Compound, Symmetry, Case, Method, Result, lab value
Heusler MnPd2Ge, Fm-3m, +3% biaxial strain in the (001) plane, TPSS, density of states within about 0.2 eV of the Fermi level 0.563 states/eV per atom; mean Fermi velocity 4.965 10⁵ m/s; spin polarisation near the Fermi level -18.94 %; largest spin moment on one atom 3.760 μB, -
Sc2In2GaN5, R3m, -, TPSS, mean electron mass 0.50 m_e, -
BaAuTeF, P4/nmm, -, DFT (PBEsol), volume 23.3 Å³/atom, -
Al2PAs, Cm, +1% uniaxial strain along [100], LAK, calculated band gap 2.13 eV, -
Ni2Ge, P63/mmc, on the lattice of Ni2Si, DFT (PBEsol), mean distance to the nearest neighbour 2.309 Å; mean distance from the Ge site to its 11 nearest neighbours 2.447 Å, -
rocksalt TiC, -, -, AM05, volume 9.9 Å³/atom, volume = 10.13 Å³/atom (diffraction)
PbCdS2, P3m1, on the lattice of PbCdSe2, DFT (PBEsol), calculated smallest direct gap 1.532 eV, -
Fe2Co3Pd3, P-4m2, on the lattice of Fe2Co3Ni3, RPBE, density of states within about 0.2 eV of the Fermi level 0.670 states/eV per atom; spin polarisation near the Fermi level -50.14 %; largest spin moment on one atom 2.924 μB, -
InGaS2, R3m, -, r²SCAN+D3(BJ), volume 23.9 Å³/atom, -
LaFeNi4, P-6m2, +0.75% biaxial strain in the (0001) plane, DFT (PBEsol), net moment 0.64 μB/atom, -
BaPbHf2O6, P4/mmm, -4.5% biaxial strain in the (001) plane, DFT (PBEsol), "mean in-plane stress, positive in tension -23.10 GPa", -
ZrMoSeSTe2, P3m1, -, DFT-LDA, density of states within about 0.2 eV of the Fermi level 0.528 states/eV per atom, -